Within DFT (PBEsol), MoN2 (molybdenum dinitride) (P-6m2, hexagonal) (pressure: 4 GPa) is found to have a calculated energy band gap of 1.01 eV.
AgAuScY (P4mm, tetragonal) was studied in SCAN+rVV10 (remark: doubtful: it includes the strain energy of another functional's geometry), where its formation enthalpy equals -0.76 eV per atom.
Cu2Pt3Pd3 (Immm, orthorhombic) was studied in HISS, where its cell volume per atom equals 14.2 Å³ per atom.
Within HSE12s+SOC, Ga2ZnZr (P4/mmm, tetragonal) (pressure: 1.5 GPa) (remark: without LO-TO splitting) is found to have a highest-frequency Γ mode without LO–TO splitting of 247 cm^-1.
MgCdZn2S4 (I-42m) was studied in DFT (PBEsol), where its Debye temperature (elastic) equals 302.4 K.
Within DFT-LDA, ordered Al0.5In1.5O3 (R3, rhombohedral) is found to have a calculated minimum direct band gap of 1.872 eV.
Within BEEF-vdW, LaKO2 (P63/mmc, hexagonal) is found to have a cell volume per atom of 19.4 Å³ per atom. In experiments on LaKO2 (R-3m), the volume is 18.49 Å³/atom (diffraction).
Within r2SCAN meta-GGA, Sn5Ag (Cmmm, orthorhombic) is found to have a cell volume per atom of 25.6 Å³ per atom.
Al5W (R32, rhombohedral) was studied in HSE06 hybrid DFT, where its cell volume per atom equals 15.2 Å³ per atom.
Within r2SCAN meta-GGA, Mg4CsPAs2 (P4/mmm, tetragonal) (ε_biax = +1% in the (100) plane) is found to have a minimum optical phonon frequency ω_min at the Γ point (imaginary modes negative) of 37.67 cm^-1, an ε_∞ (isotropic average) of 6.170 and a mean long-wavelength refractive index of 2.484.
Al3N2P (Imm2, orthorhombic) (ε_biax = -0.8% in the (001) plane) was studied in r2SCAN meta-GGA, where its cell volume per atom equals 13.0 Å³ per atom.
KICl2 (potassium dichloroiodate) (P63/mmc, hexagonal) was studied in DFT (PBEsol), where its elastic stiffness c44 equals -0.08 GPa.
TlSrSCl (R3m) was studied in DFT (PBEsol) (remark: without LO-TO splitting), where its highest-frequency Γ mode without LO–TO splitting equals 223 cm^-1.
Mn5Cd2Te7 (R3m, rhombohedral) (lattice parameters set to Cd2Zn5Te7 values) was studied in HSE06 hybrid DFT, where its calculated energy band gap equals 1.39 eV.
Within PBEsol+D3, MgCd3Zn2Se6 (P3m1) (+1.6% biaxial strain in the (11-20) plane) is found to have a calculated energy band gap of 0.57 eV.
FeGaLa2O6 (R-3, rhombohedral) was studied in HISS (remark: not the ground state), where its cell volume per atom equals 11.8 Å³ per atom.
CsPbSb (R3m) was studied in DFT-LDA (remark: doubtful: it includes the strain energy of another functional's geometry), where its formation enthalpy equals -0.31 eV per atom.
Within DFT-LDA, SnSb4Te7 (P-3m1, trigonal) is found to have a B_0 of 44 GPa.
In3Ni2 (P-3m1, trigonal) (ε_biax = -1% in the (11-20) plane) was studied in MS0, where its DOS within ~0.2 eV of E_F equals 0.321 states/eV per atom.
Within DFT-LDA, Nb2TaN3 (P63/mmc, hexagonal) is found to have a calculated energy band gap of 0.00 eV.
Within HSE06 hybrid DFT, Sn3Ge4C (P3m1) (at 1.5 GPa) is found to have a calculated energy band gap of 0.00 eV.
Within r2SCAN meta-GGA, Ga2ScLa (P4/mmm, tetragonal) (uniaxial strain ∥ [001]: -1%) is found to have a minimum optical phonon frequency ω_min at the Γ point (imaginary modes negative) of 83.42 cm^-1.
Ta2NbZrGe2 (P4mm, tetragonal) was studied in HSEsol (remark: without LO-TO splitting), where its highest-frequency Γ mode without LO–TO splitting equals 278 cm^-1.
CdSr2I6 (P-31m, trigonal) was studied in mBEEF, where its direction-averaged hole mass m_h (harmonic mean) equals 1.006 m_e.